Simulation summary

Crystal; Symmetry; System; lab value; Theory; Remark; Result
As3 Ni12 Si1; P4/mmm; -; -; r2SCAN; -; E_form -0.19 eV atom⁻¹
H4 Pr2 Te1; R-3m; -; -; r2SCAN; 4f moments left out; net spin moment 0.00 μB per atom
Bi2 Ge3 O9; P6_3/m; -; -; r2SCAN; -; "volumetric mass density 6.16 g cm⁻³; decomposition energy (negative if stable) 21 meV/atom; cohesive energy 4.63 eV atom⁻¹"
zinc-blende GaAs; -; (110) slab; -; r2SCAN; on (110), C next to Ga, H to As; "dissociation barrier of adsorbed CH4 (r2SCAN) 1.82 eV; r2SCAN CH4(g) dissociative chemisorption barrier 1.737 eV; r2SCAN final-state (FS) energy of CH4 split into neighbouring adsorbates 0.33 eV; ETS(CH4 dissociation, r²SCAN) 1.74 eV"
S1 Se1 W1; P-3m1; Fe_i; -; the study of a defect in HSE06 (with r2SCAN+rVV10's lattice and size correction); -; "donor level below the CBM (HSE06) 0.03 eV; HSE06-calculated depth ΔE of the deepest defect level from the closer of Ec and Ev 0.10 eV"
Ag1 Ge7 Te16; I-4; -; -; r2SCAN+rVV10; -; net spin moment 0.00 μB per atom
Nb8 O14 Sr1; Pbam; -; -; HSE06; -; "calculated minimum direct band gap 0.93 eV; calculated band-gap energy (incl. SOC) 0.93 eV; volumetric mass density 6.26 g cm⁻³; decomposition energy (negative if stable) -25 meV/atom"
Fe2 Ni5; C2/c; -; -; r2SCAN; -; "largest atom-resolved magnetic moment 3.08 μB; magnetization 1.46 T; modulus of the electron spin polarization P(EF) 67 %; energy advantage of parallel spin alignment over the best alternative arrangement 46 meV per magnetic atom"
La2SiO5; P21/c; -; -; r2SCAN; -; "elongation of the Wulff shape 1.103; degree of flatness of the equilibrium particle shape 1.12; fraction of the Wulff shape covered by the predominant {hkl} family 25 %; average surface energy γ_avg of the Wulff particle 0.91 J/m²; ΔEf (5 nm particle) -3.494 eV atom⁻¹; sphericity of the equilibrium crystal shape 0.91"
Cu4Al; P213; (110) surface; -; r2SCAN; -; E_vac − EF 4.67 eV
Fe4 Gd1 O12 Y3; Pm; -; -; HSE06; -; atomic volume 11.3 Å3/atom
Cd1 S4 Zn3; I-42m; against: water; Cd0.25Zn0.75S (alloy, P63mc): band gap = 3.2 eV (film, optical absorption); G₀W₀@r2SCAN; -; calculated Eg (G0W0) 3.30 eV
Bi3 In1 Se8 Sn2; C2/m; -; -; r2SCAN; -; r2SCAN-calculated ε_inf 15.20
In1 Rb1 Te2; I4/mcm; -; -; r2SCAN; -; net spin moment 0.00 μB per atom
C3 N6 Sm2; C2/m; (100) slab; -; r2SCAN+rVV10; 4f levels left out; VBM depth below vacuum 5.56 eV
Zr2NbGe2; P4/mbm; (201) surface; -; r2SCAN; -; γ_surf 1.97 J/m²